Computed values

Task: estimate the DFT (PBEsol) result for Au₅Co [P4/mmm] (biaxial ε∥ = -0.75%, (001) plane).
Answer: volume per atom 16 A^3/atom

Task: estimate the r2SCAN+rVV10 result for ScAg5As [P4/mmm].
Answer: volume per atom 19 A^3/atom

Task: estimate the HSE06 hybrid DFT result for Cd3S2Te [Cm] (+3% biaxial strain in the (001) plane).
Answer: volume per atom 30 A^3/atom

Q: What does r2SCAN meta-GGA give for Tl2MnSiTe4 [I-42m]?
A: The volume per atom is 32 A^3/atom.

When SnCaO3 (Pm-3m) is measured, the volume is 10.97 Å³/atom (diffraction).
Task: estimate the DFT-LDA result for SnCaO₃ [P4/mbm].
Answer: volume per atom 12 A^3/atom

Q: What does r2SCAN+rVV10 give for Au₄Rh [Immm]?
A: The volume per atom is 16 A^3/atom.

Task: estimate the PET-OMat-S (machine-learned potential) result for AlIn₂Sb₂As [P3m1].
Answer: volume per atom 32 A^3/atom

Task: estimate the r2SCAN meta-GGA result for Cu4AlGa2BS8 [C2] (-1% biaxial strain in the (001) plane).
Answer: volume per atom 17 A^3/atom

Q: What does r2SCAN meta-GGA give for Ni₃RuGe₂Si₂ [Amm2] (+1% [010] uniaxial strain)?
A: The volume per atom is 13 A^3/atom.

Q: What does r2SCAN meta-GGA give for half-Heusler ErNiBi [F-43m]?
A: The volume per atom is 22 A^3/atom.

Q: What does PET-OMat-S (machine-learned potential) give for Ni6SiGe [P4/mmm] (+2% uniaxial strain along [100])?
A: The volume per atom is 11 A^3/atom.

Q: What does HSE06 hybrid DFT give for RuNi4Al5 [P3m1] (at 2 GPa)?
A: The volume per atom is 13 A^3/atom.

Q: What does PET-OMat-S+D3(BJ) (machine-learned potential) give for C2F6Se [P21/m] (at 3 GPa)?
A: The volume per atom is 13 A^3/atom.

Q: What does r2SCAN meta-GGA give for Ta₄HfC₃N [Cm] (+1% [100] uniaxial strain)?
A: The volume per atom is 12 A^3/atom.

In the lab, C6H5NO3 (P21/m) at ambient pressure shows a volume of 9.91 Å³/atom (125 K, diffraction).
Q: What does r2SCAN+D3(BJ) give for C₆H₅NO₃ [P2₁/m] (at 1 gigapascals)?
A: The volume per atom is 9 A^3/atom.

Task: estimate the MACE-MPA-0 (machine-learned potential) result for AlMn₂ [I4/mmm] (biaxial ε∥ = -1%, (110) plane).
Answer: volume per atom 12 A^3/atom

Measurements on SnSb (Fm-3m) find a volume of 28.79 Å³/atom (diffraction).
Q: What does r2SCAN+rVV10 give for SnSb [R3m]?
A: The volume per atom is 35 A^3/atom.

Task: estimate the SCAN+rVV10 result for Zn3N2 [P63/mmc].
Answer: volume per atom 12 A^3/atom

Q: What does r2SCAN+D3(BJ) give for W₃VS₃Se₅ [P3m1]?
A: The volume per atom is 19 A^3/atom.

Task: estimate the DFT (PBEsol) result for Cu₂Ni₂Co [P-3m1].
Answer: volume per atom 11 A^3/atom

Q: What does PET-OMat-S (machine-learned potential) give for ZnCaGe [P6₃/mmc]?
A: The volume per atom is 22 A^3/atom.

Q: What does r2SCAN+D3(BJ) give for NbSCl₂ [C2]?
A: The volume per atom is 23 A^3/atom.

Task: estimate the SevenNet-0 (machine-learned potential) result for Pd₃CoIr₄Sr₈ [R3m].
Answer: volume per atom 35 A^3/atom

Task: estimate the HSE06 hybrid DFT result for AlInCaSe₄ [I-4] (biaxial ε∥ = -2%, (100) plane).
Answer: volume per atom 29 A^3/atom